We ran DFT (PBEsol) on O3-LiCoO₂ (-1.5% biaxial strain in the (0001) plane) and found that its volume is 7.7 Å³ per atom. Measurements on unstrained LiCoO2 (R-3m) find a volume of 8.06 Å³/atom (diffraction). When HgZnS2 in P3m1 is calculated with Stillinger-Weber (force field), the G_VRH is 28.11 GPa, the E_Hill is 76.12 GPa, the elastic constant C11 is 130.4 GPa, the elastic constant C12 is 67.39 GPa, the elastic constant C13 is 63.97 GPa and the elastic constant C33 is 130.2 GPa. We ran DFT (PBEsol) on cubic K₂S in Fm3̄m, cubic (at 6 GPa) and found that its computed energy band gap is 2.83 eV. We ran RPBE on Cu3Au-type Ag₃Au (on the lattice of Ag3In) and found that its computed energy band gap is 0.00 eV. When rutile SnO₂ in P4₂/mnm, tetragonal (-1% biaxial strain in the (001) plane) is calculated with HSE06+D3(BJ), the computed energy band gap is 2.86 eV. Experiment gives unstrained SnO2 (P42/mnm) a band gap of 3.47 eV (298 K). We ran PET-MAD-S 1.6 (machine-learned potential) on tetragonal ZrO₂ (at 7.5 GPa) and found that its volume is 10.9 Å³ per atom. As measured, ZrO2 (P42/nmc) at ambient pressure has a volume of 11.13 Å³/atom (diffraction). We ran DFT (PBE) on rocksalt CaS in Fm3̄m, cubic and found that its hole conductivity effective mass (directional harmonic mean) is 0.497 m_0. When trigonal ScInAlN₃ in P3m1, trigonal is calculated with PET-OMat-S (machine-learned potential), the E_form is -0.88 eV atom⁻¹.